Simulation summary

compound; symmetry; system; functional; remark; result; lab value
Nb4TiN5; I4/mmm; -0.5% (100) biaxial strain; SevenNet-l3i5 (machine-learned potential); -; "energy relative to the unstrained cell 0.501 meV/atom; mean in-plane stress, positive in tension -1.460 GPa"; -
CSi9; Imm2; -; DFT (PBE); doubtful: it includes the strain energy of another functional's geometry; energy of formation 0.1 eV/atom; -
yttrium orthotantalate; I-4m2; -; DFT (PBEsol); -; energy of formation -3.3 eV/atom; YTaO4 (M' monoclinic, P2/c): formation enthalpy = -3.571 eV/atom (powder, 298 K, oxide melt solution calorimetry with literature oxide enthalpies)
TaNb2PO10; Pm; -; MACE-MPA-0 (machine-learned potential); without LO-TO splitting; top optical phonon 1241 cm-1; -
ordered Si0.5Ge0.5; C2/c; -; DFT (PBE); -; energy of formation 0.0 eV/atom; -
Mg3Pb; P63/mmc; -; SCAN; -; density of states within about 0.2 eV of the Fermi level 0.408 states/eV per atom; -
ordered Ge0.5Si0.5O2; Cmmm; uniaxially strained by -2.4% along [100]; r2SCAN meta-GGA; -; calculated smallest direct gap 4.179 eV; -
Cd6S2Se3Te; P31m; +2.4% uniaxial strain along [0001], other dimensions held; Stillinger-Weber (force field); -; "energy relative to the unstrained cell 4.960 meV/atom; uniaxial stress, positive in tension 2.367 GPa"; -